DFT-r2SCAN predicts that cotunnite (lead chloride) [Pnma] (under 4 GPa pressure) has a unit-cell parameter a of 7.343 angstrom, a b-axis length of 4.435 angstrom, a lattice parameter c of 8.862 angstrom, a ρ of 6.401 g/cc, a mean nearest-neighbour (NN) spacing of 2.868 angstrom and a shortest center-to-vertex distance in the Pb coordination polyhedron of 2.851 angstrom. When PbCl2 (Pnma) is measured, a = 7.605 Å (compiled crystal data, on the paper's own axes). When PbCl2 (cotunnite (Pnmb), Pnma) at ambient pressure is measured, the density is 5.906 g/cm³ (299 K, X-ray diffraction). DFT-PBEsol predicts that Al$_{2}$Cu$_{3}$ [I4/mmm] (lattice fixed to that of Pd$_{3}$Al$_{2}$) has a c-axis resistivity scaling figure of merit (ρ$_{0λ}$) of 11.84 10⁻¹⁶ Ω m². DFT-r2SCAN gives Ga$_{2}$Co [P4/mmm] (under biaxial strain of +2% in the (110) plane) a unit-cell parameter a of 4.089 angstrom, a lattice parameter c of 2.677 angstrom, a ρ of 7.364 g/cc, a mean nearest-neighbour (NN) spacing of 2.444 angstrom, a shortest center-to-vertex distance in the Co coordination polyhedron of 2.444 angstrom and a distance from cobalt to the furthest atom in its first coordination sphere of 2.677 angstrom. DFT-HSE06 predicts that BiSb$_{3}$O$_{8}$ [C2] (under biaxial strain of +1% in the (001) plane) has a theoretical smallest direct gap of 3.790 eV.